CaNb2O6 (Pbcn): calculated and measured properties

### Volume
| source | value | notes |
|---|---|---|
| rev-vdW-DF2 | 12.61 Å³/atom | calculated |
| HSE06 | 12.61 Å³/atom | calculated |
| revPBE+D3 | 12.6 Å³/atom | calculated |
| PBE | 13 Å³/atom | calculated |
| optB88-vdW | 12.7 Å³/atom | calculated |
| PBEsol | 12.43 Å³/atom | calculated |
| LAK | 12.83 Å³/atom | calculated |
| r2SCAN | 12.57 Å³/atom | calculated |
| vdW-DF2 | 13.49 Å³/atom | calculated |
| PBE0 | 12.6 Å³/atom | calculated |
| r²SCAN+rVV10 | 12.39 Å³/atom | calculated |
| LDA | 11.96 Å³/atom | calculated |
| r²SCAN0 | 12.37 Å³/atom | calculated |
| rVV10 | 12.92 Å³/atom | calculated |
| expt. | 12.41 Å³/atom | diffraction |

### Formation energy
| source | value | notes |
|---|---|---|
| PBE | -2.874 eV/atom | calculated |
| B3LYP | -3.173 eV/atom | calculated |
| PET-OMat (a learned potential that was trained on PBE), at its own relaxed structure and not DFT's | -2.769 eV/atom | calculated |
| r2SCAN | -3.127 eV/atom | calculated |
| revTPSS | -2.853 eV/atom | calculated |
| LDA | -3.203 eV/atom | calculated |
| revPBE+D3 | -2.782 eV/atom | calculated |
| r²SCAN+D3 | -3.144 eV/atom | calculated |
| HSE06+D3 | -2.966 eV/atom | calculated |
| r²SCANh | -3.141 eV/atom | calculated |
| PBE0 | -2.99 eV/atom | calculated |
| PBEsol | -2.937 eV/atom | calculated |
| rVV10 | -3.093 eV/atom | calculated |
| HSE06 | -2.966 eV/atom | calculated |
| expt. | -2664 kJ/mol, or -3.068 eV/atom | formation enthalpy, powder, 298.15 K |
| expt. | -2675.2 kJ/mol, or -3.0807 eV/atom | formation enthalpy, 298 K |

### Highest zone-center phonon (calculated without LO-TO splitting)
| source | value | notes |
|---|---|---|
| r2SCAN | 906 cm⁻¹ | calculated |
| expt. | 904 cm⁻¹ | powder, FT-Raman at room temperature |